Computed values

MgPbSe2 (R-3m) by PET-OMat-S (machine-learned potential) -> volume 25 Å³ per atom
B1 lanthanum phosphide by PBE+D3 -> volume 27 Å³ per atom [expt.: volume = 27.34 Å³/atom (diffraction)]
4H hexagonal elemental silver, biaxial ε_∥ = -3%, (0001) plane by DFT (PBE) -> volume 17 Å³ per atom [expt.: unstrained Ag (P63/mmc): volume = 18.04 Å³/atom (diffraction)]
rutile GeO2 (P42/mnm), at 12 GPa by DFT (PBEsol) -> volume 9 Å³ per atom [expt.: GeO2 (P42/mnm) at ambient pressure: volume = 9.26 Å³/atom (diffraction)]
orthorhombic iron diselenide by DFT-LDA -> volume 16 Å³ per atom [expt.: volume = 16.58 Å³/atom (diffraction)]
tetragonal lanthanum dicarbide, biaxial ε_∥ = +1.2%, (001) plane by DFT (PBEsol) -> volume 17 Å³ per atom [expt.: unstrained LaC2 (I4/mmm): volume = 16.95 Å³/atom (diffraction)]
HfP2 (hafnium diphosphide) (P6/mmm) by DFT (PBE) -> volume 16 Å³ per atom
Mg2SiS4 (Fd-3m) by PET-OMAD-S+D3(BJ) (machine-learned potential) -> volume 18 Å³ per atom
face-centered cubic titanium, biaxial ε_∥ = +0.8%, (111) plane by MEAM (force field) -> volume 18 Å³ per atom [expt.: unstrained Ti (P63/mmc): volume = 17.66 Å³/atom (diffraction)]
Cr (Im-3m) by DFT-LDA (remark: doubtful) -> volume 11 Å³ per atom [expt.: volume = 11.99 Å³/atom (diffraction)]
wurtzite zinc(II) selenide by DFT (PBEsol) -> volume 22 Å³ per atom [expt.: volume = 22.39 Å³/atom (diffraction)]
B2NAs (P-4m2), under 3 GPa by GFN1-xTB (tight binding) -> volume 9 Å³ per atom
K (potassium metal) (Fm-3m) by DFT (PBEsol) (remark: doubtful) -> volume 71 Å³ per atom [expt.: K (Im-3m): volume = 71.77 Å³/atom (66 K, diffraction)]
Zn4TeSe3 (P-43m) by PET-OMAD-S (machine-learned potential) -> volume 24 Å³ per atom
half-Heusler ScAuSn (F-43m) by PET-OMAD-S (machine-learned potential) -> volume 22 Å³ per atom [expt.: volume = 22.04 Å³/atom (diffraction)]
zinc-blende beryllium sulphide (F-43m), under uniaxial strain of -0.5% in the [110] direction by DFT (PBEsol) -> volume 14 Å³ per atom
GaYN2 (I-42d) by PET-OMAD-S (machine-learned potential) -> volume 13 Å³ per atom
GaAl3As4 (I-42m) by PBE+D3 -> volume 23 Å³ per atom
Sn2Au (Fm-3m) by PW91 -> volume 26 Å³ per atom [expt.: Sn2Au (Pbca): volume = 23.88 Å³/atom (diffraction)]
cubic Laves phase Rh2Y by DFT (PBEsol) -> volume 17 Å³ per atom [expt.: volume = 17.56 Å³/atom (diffraction)]
MgO (Fm-3m) by DFT (PBE) -> volume 10 Å³ per atom [expt.: volume = 9.35 Å³/atom (300 K, diffraction)]
Pt2Si (diplatinum silicide) (I4/mmm) by PET-OMat-S (machine-learned potential) -> volume 16 Å³ per atom [expt.: volume = 15.49 Å³/atom (diffraction)]
ZnMgF4 (I41md) by DFT (PBE) -> volume 12 Å³ per atom
CaCl2 (calcium chloride) (Fm-3m) by PET-OMAD-S (machine-learned potential) -> volume 24 Å³ per atom [expt.: CaCl2 (Pnnm): volume = 28.09 Å³/atom (diffraction)]